Bi2GeSe4 in R-3m by r²SCAN+D4 → ΔE_f -0.35 eV/atom
Nb5Bi in Cmmm by r2SCAN → width of the hyperbolic energy window 0.00 eV, metric chroma (C*) 4, lightness in CIE L*a*b* colour space 79, red–green coordinate a* 2, b* (yellowness/blueness) 4, smallest principal value of ħω_p 3.05 eV
HfSnO4 in Cmmm by r2SCAN → maximum directional lattice thermal conductivity at 300 K from the Boltzmann transport equation with r2SCAN 46.49 W/(m K)
Zn2Sn2SbAs3 in C2 by r²SCAN+rVV10 → calculated E_gap 0.17 eV
ScSbTe3 in Pnma by r²SCAN+rVV10 → frequency of the lowest Γ-point optical mode 22 1/cm, frequency of the highest optical mode at the Γ point (LO–TO splitting included) 257 1/cm, mean wavenumber of the polar vibrational modes 43 1/cm
ordered Mg0.5Zn0.5S in Pna21, temperature: 900, bands: hse06, carriers: holes, doping: 19 by derived from AMSET without the carriers' screening of phonons (r²SCAN's bands fitted to HSE06's, with spin-orbit coupling), and from the phonons' Boltzmann equation (r²SCAN+rVV10) → maximum p-type thermoelectric figure of merit at 900 K (κ_L scaled from 300 K) 0.181
Ni3Sb in Pmmn by r2SCAN → shear modulus of elasticity 58 GPa, Young's modulus E 158 GPa
Nb8Re in I4/mmm by Eliashberg theory (on r²SCAN's linear response, with PBEsol's spin-orbit correction) → r2SCAN electronic specific heat coefficient γ, including any spin-orbit correction 52.40 mJ/(mol K²), anisotropic Migdal–Eliashberg critical temperature T_c (r²SCAN, SOC-corrected where applicable) 11.0 K, EPC constant λ 1.07, isotropic Eliashberg T_c (r2SCAN, SOC-corrected where applicable) 10.6 K, relative spread of the superconducting gap over the Fermi surface (r2SCAN, with any SOC correction) 33 %, r2SCAN London penetration depth λ_L in the clean limit, including any SOC correction 44 nm
V3Fe in Pm-3n by r²SCAN, from the optical spectrum → Drude plasma energy ħω_p 2.62 eV
Nd2TiO5 in Pnma by r²SCANh → V/N 14.8 Å3/atom; vs measured: volume 14.61 Å³/atom (diffraction)
Ta2CrB2 in P4/mbm, (201) surface, no spin by r2SCAN → work function 4.59 eV
Lu2TeO6 in P42/mnm by DD-r²SCANH with spin-orbit coupling → energy by which the lowest direct gap exceeds the band gap with the DD-r2SCANH functional 0.00 eV
Ga2Sn3Bi2 in Pnnm by r²SCAN+rVV10 → ΔE_f 0.17 eV/atom
Ca4PdO6 in R-3c by r²SCAN+rVV10 → magnetic moment 0.00 Bohr magnetons per atom
TaNb2Ga in Cmmm by r2SCAN → V/N 17.4 Å3/atom
Mn3CoSi in P213 by PBEsol → bulk modulus K 206 GPa